First-principles data

ErPdBi (F-43m) | rVV10 | energy of formation: -0.9 eV per atom
BaHo2ZnO5 (Pnma) | B3LYP | energy of formation: -3.1 eV per atom
Nb2CAs MAX phase (P63/mmc) | r2SCAN0 | energy of formation: -0.8 eV per atom
spinel mercury chromium selenide | HSEsol | energy of formation: -0.8 eV per atom
EuB6 (europium hexaboride) (Pm-3m) | revPBE+D3 | energy of formation: -0.5 eV per atom
SiB6 (Pm-3m) | vdW-DF2 | energy of formation: 0.4 eV per atom [observed: SiB6 (phase not stated): formation enthalpy = -117 kJ/mol]
SrO2 (I4/mmm) | DFT-PBEsol | energy of formation: -2.0 eV per atom [observed: formation enthalpy = -2.189 eV/atom (298 K, Kubaschewski thermochemical tables)]
C14 TiCr2 (P63/mmc) | DFT-r2SCAN | energy of formation: 0.1 eV per atom
orthorhombic BeSiN2 (Pna21) | revPBE | energy of formation: -1.1 eV per atom
NdB6 (neodymium hexaboride) (Pm-3m) | DFT-PBE | energy of formation: -0.5 eV per atom [observed: formation enthalpy = -327 kJ/mol (at 298 K)]
periclase (magnesium oxide) | HSEsol | energy of formation: -2.9 eV per atom [observed: formation enthalpy = -601.5 kJ/mol (periclase, 298 K, assessed for consistency with phase equilibria)]
Ba4Au3Ge20 (Pm-3n) | r2SCANh | energy of formation: -0.4 eV per atom